* LaAgO2 (R-3m), +1% uniaxial strain along [0001]: PBE theoretical band gap 3.0 eV
* SrAl2TiO6 (P4/mmm): PBE theoretical band gap 0.4 eV
* SrAl2HfO6 (P4/mmm, tetragonal): r²SCAN+rVV10 theoretical band gap 2.5 eV
* hcp Ru, -2.4% biaxial strain in the (10-10) plane, other dimensions held: PW91 theoretical band gap 0.0 eV [experiment: unstrained Ru (hexagonal, P63/mmc): band gap 0 eV (a metal, no gap)]
* LiZnPS4 (I-4, tetragonal), -4.5% biaxial strain in the (001) plane: LDA theoretical band gap 2.5 eV [experiment: unstrained LiZnPS4 (I-4): band gap 3.38 eV (powder, optical gap)]
* ordered W0.625Mo0.375 (P2, monoclinic), +1.12% shear strain between [001] and [010]: r²SCAN theoretical band gap 0.0 eV
* CdI2-type HfSe2: GW (G0W0@PBE) theoretical band gap 1.0 eV [experiment: band gap 1.13 eV (CdI2 type, indirect, optical absorption)]
* Fe5Co2Pd2Pt (Amm2, orthorhombic): PBEsol theoretical band gap 0.0 eV
* Ta2O5 (I4/mmm, tetragonal): HSE06 theoretical band gap 3.0 eV [experiment: Ta2O5 (orthorhombic): band gap 4.1 eV]
* CaC2-III (C2/m): HSE06@PBE theoretical band gap 3.5 eV
* GaB3As3Sb (Pmm2, orthorhombic): PBEsol+D3(BJ) theoretical band gap 0.2 eV
* HgZn5Te6 (Cm, monoclinic), -3% biaxial strain in the (100) plane: HSE06@PBE theoretical band gap 1.7 eV